Computed values

We ran DFT (r2SCAN) on P substituting for S (next to 2 Hg and 4 Mg) in Mg3HgS4 (Cmmm) (1 in 16) and found that its lattice constant a is 7.445 Å, its lattice constant b is 10.81 Å, its lattice constant c is 3.734 Å, its mean distance from the doped site to its 6 nearest neighbours is 2.655 Å and its change in volume per atom is 0.674 %. When Nb<sub>3</sub>W<sub>2</sub>Mo (P4mm) is calculated with DFT (r2SCAN), the lattice constant a is 3.215 Å and the lattice constant c is 9.743 Å. We ran DFT (r2SCAN) on the point defect Te<sub>I</sub> (next to 5 Na and 1 Tl) in Na<sub>3</sub>TlI<sub>4</sub> (Cmmm) (25% Te doping) and found that its lattice constant a is 9.678 Å, its lattice constant b is 13.12 Å, its lattice constant c is 4.389 Å, its mean distance from the doped site to its 6 nearest neighbours is 3.248 Å and its change in volume per atom is -4.513 %. When La<sub>3</sub>Ti<sub>2</sub>N<sub>6</sub> (I4/mmm) is calculated with DFT (r2SCAN), the lattice constant a is 3.957 Å, the lattice constant c is 20.43 Å, the density is 6.190 g/cm³, the mean distance to the nearest neighbour is 2.112 Å and the shortest distance between two atoms is 1.892 Å. When Pd2Sn (Pnma) is calculated with DFT (r2SCAN), the lattice constant a is 5.703 Å, the lattice constant b is 4.338 Å and the lattice constant c is 8.150 Å. Measurements on it find a = 5.65, b = 4.31, c = 8.12 Å (on the paper's own axes). We ran DFT-PBEsol on NbV<sub>2</sub>Al (Fm-3m) and found that its lattice constant a is 6.186 Å. When the point defect Co<sub>Pt</sub> in Mg<sub>2</sub>Sc<sub>3</sub>Pt<sub>3</sub> (P6<sub>3</sub>/mcm) (sublattice concentration 1/12) is calculated with DFT (r2SCAN), the lattice constant a is 7.972 Å, the lattice constant c is 5.459 Å, the mean distance from the doped site to its 9 nearest neighbours is 2.767 Å and the change in volume per atom is -0.878 %. When Al substituting for Zn in CsRb3Zn2Sn2 (Pm) (1 in 8) is calculated with DFT (r2SCAN), the lattice constant a is 6.812 Å, the lattice constant b is 6.722 Å, the lattice constant c is 7.498 Å, the mean distance from the doped site to its 2 nearest neighbours is 2.640 Å and the change in volume per atom is -0.096 %. When the point defect Ga<sub>Pt</sub> in Pt<sub>2</sub>B (P6<sub>3</sub>/mmc) (sublattice concentration 1/16) is calculated with DFT (r2SCAN), the lattice constant a is 2.973 Å, the lattice constant c is 10.14 Å, the mean distance from the doped site to its 3 nearest neighbours is 2.547 Å and the change in volume per atom is 1.175 %. We ran DFT (r2SCAN) on WPO<sub>5</sub> (C2/c) and found that its lattice constant a is 7.112 Å, its lattice constant b is 7.858 Å and its lattice constant c is 7.271 Å. We ran r2SCAN+D3(BJ) on the point defect F<sub>Cl</sub> in Zr<sub>2</sub>Br<sub>3</sub>Cl<sub>3</sub> (P-62m) (sublattice concentration 1/9) and found that its lattice constant a is 6.653 Å, its lattice constant c is 6.105 Å, its mean distance from the doped site to its 2 nearest neighbours is 2.143 Å and its change in volume per atom is 0.206 %. We ran DFT (r2SCAN) on Fe3SnC (Pm-3m) and found that its lattice constant a is 3.794 Å. Measurements on Fe3SnC (Pm-3m) find a = 3.867 Å (cubic antiperovskite). When Ba<sub>3</sub>MgGe<sub>2</sub> (Ibam) is calculated with DFT (r2SCAN), the lattice constant a is 7.838 Å, the lattice constant b is 15.39 Å, the lattice constant c is 7.003 Å, the density is 4.572 g/cm³, the mean distance to the nearest neighbour is 3.107 Å and the shortest distance between two atoms is 2.910 Å. When Pb substituting for Ga in URhGa (P-62m) (11.1% Pb) is calculated with DFT-PBEsol, the lattice constant a is 6.800 Å, the lattice constant c is 4.061 Å, the mean distance from the doped site to its 12 nearest neighbours is 3.018 Å and the change in volume per atom is 2.268 %. We ran DFT (r2SCAN) on Na substituting for Cd in Cu2CdSiS4 (Pmn21) (1 in 4) and found that its lattice constant a is 7.679 Å, its lattice constant b is 6.417 Å, its lattice constant c is 6.245 Å, its mean distance from the doped site to its 4 nearest neighbours is 2.651 Å and its change in volume per atom is 0.636 %. When the point defect S<sub>F</sub> (next to 1 Bi and 1 Zn) in ZnBi<sub>2</sub>F<sub>8</sub> (C2/m) (sublattice concentration 1/32) is calculated with hybrid DFT (HSE06), the lattice constant a is 10.02 Å, the lattice constant b is 7.291 Å, the lattice constant c is 4.898 Å, the mean distance from the doped site to its 2 nearest neighbours is 2.477 Å and the change in volume per atom is 2.067 %. When In<sub>2</sub>Ga<sub>5</sub>As<sub>2</sub>Sb<sub>5</sub> (Imm2) is calculated with DFT (r2SCAN), the lattice constant a is 4.324 Å, the lattice constant b is 30.38 Å and the lattice constant c is 6.120 Å. We ran DFT (r2SCAN) on the point defect Ga<sub>Ge</sub> (site 2 of 2) in MgSnGe<sub>2</sub>O<sub>6</sub> (R3) (sublattice concentration 1/8) and found that its lattice constant a is 5.045 Å, its lattice constant c is 17.63 Å, its mean distance from the doped site to its 6 nearest neighbours is 1.996 Å and its change in volume per atom is -9.190 %. When the point defect Y<sub>Sr</sub> in monoclinic Sr<sub>2</sub>CaWO<sub>6</sub> (sublattice concentration 1/8) is calculated with DFT (r2SCAN), the lattice constant a is 5.720 Å, the lattice constant b is 5.876 Å, the lattice constant c is 9.948 Å, the mean distance from the doped site to its 8 nearest neighbours is 2.503 Å and the change in volume per atom is -1.081 %. When Ca2MgZn4Al3 (C222) is calculated with DFT-PBEsol, the lattice constant a is 5.936 Å, the lattice constant b is 5.955 Å and the lattice constant c is 11.13 Å. We ran hybrid DFT (HSE06) on P substituting for O (site 2 of 3) in GeO2 (Ama2) (1 in 24) and found that its lattice constant a is 8.843 Å, its lattice constant b is 9.084 Å, its lattice constant c is 5.103 Å, its mean distance from the doped site to its 2 nearest neighbours is 2.291 Å and its change in volume per atom is 1.773 %. We ran DFT (r2SCAN) on the point defect Sb<sub>Sn</sub> in Ta<sub>5</sub>VSn<sub>2</sub> (P-4m2) (sublattice concentration 1/8) and found that its lattice constant a is 5.261 Å, its lattice constant c is 5.203 Å, its mean distance from the doped site to its 12 nearest neighbours is 2.922 Å and its change in volume per atom is -0.142 %. When tetragonal CsAuBr3 perovskite (I4/mmm) is calculated with DFT (r2SCAN), the lattice constant a is 7.794 Å, the lattice constant c is 11.50 Å, the density is 5.417 g/cm³, the mean distance to the nearest neighbour is 2.762 Å and the mean distance from Br to its nearest neighbour is 2.474 Å. When CsAuBr3 (I4/mmm) is measured, a = 7.759, c = 11.308 Å (tetragonal distorted perovskite, powder X-ray diffraction). We ran r2SCAN+rVV10 on InSiTe<sub>3</sub> (P-31m) and found that its lattice constant a is 7.086 Å and its lattice constant c is 7.219 Å.